First-principles data

Crystal	Space group	Case	Functional	Remark	Result	lab value
MgW4Ir5	P4/mmm	(110) surface, 3.9 Å film	vdW-DF2	-	calculated band gap 0.00 eV	-
ordered Sn0.5Ge0.125Si0.375	R3m, no. 160	In replacing Sn (site 1 of 4), 1 of 16 replaced	HSE12	-	density of states within about 0.4 eV of the Fermi level 0.097 states/eV per atom	-
MnFeZrSi2	I-4m2	-	hybrid DFT (HSE06)	-	density of states within about 0.4 eV of the Fermi level 0.289 states/eV per atom; spin polarisation near the Fermi level -12.21 %; largest spin moment on one atom 3.433 μB	-
WSSe	P-6m2	I substituting for S, 1 in 8	vdW-DF-cx	doubtful: it includes the strain energy of another functional's geometry	substitution energy 2.16 eV	-
CuInS5Zn3	P1, no. 1	Ga replacing Zn (site 6 of 6), 1 of 12 replaced	r²SCAN+D4	doubtful: this method may have relaxed the cell to another structure than the given one	calculated widest gap near the Fermi level 1.137 eV	-
(0001) Fe3Ir surface	R-3m, no. 166	5.1 Å thick film	DFT (PBEsol)	-	work function 4.53 eV	-
ordered Sn0.5Ge0.5S0.25Se1.75	P3m1, no. 156	neutral S antisite on the Se site (site 4 of 7), calculated in a cell of 36 atoms	rev-vdW-DF2	-	density of states within about 0.4 eV of the Fermi level 0.277 states/eV per atom	-
V5S4	I4/m	-	DFT (r2SCAN)	-	lattice constant a 8.930 Å; lattice constant c 3.167 Å; density 5.036 g/cm³; mean distance to the nearest neighbour 2.339 Å; shortest distance between two atoms 2.320 Å	a = 8.988, c = 3.224 Å (diffraction)
delafossite CoO2Pt	-	Al replacing Pt, 1 of 7 replaced	DFT (r2SCAN)	doubtful	density of states within about 0.4 eV of the Fermi level 0.210 states/eV per atom	-
(110) AgInTiZn surface	P4mm, no. 99	4.2 Å thick film	PBEsol+DMFT	-	largest lasting moment of a d shell in the paramagnet 0.744 μB; largest instantaneous moment of a d shell 1.834 μB; mass enhancement of the quasiparticles 1.675	-
ZrTi2VN4	R-3m	S substituting for N (next to 3 Ti and 3 Zr), 1 in 16	DFT (r2SCAN)	-	substitution energy 2.32 eV	-
C3CrTaTi	Cm, no. 8	neutral Ta vacancy (site 1 of 2), calculated in a cell of 24 atoms	DFT (LDA)	-	density of states within about 0.4 eV of the Fermi level 0.430 states/eV per atom; net spin moment of the cell 0.001 μB; largest spin moment on one atom 0.001 μB	-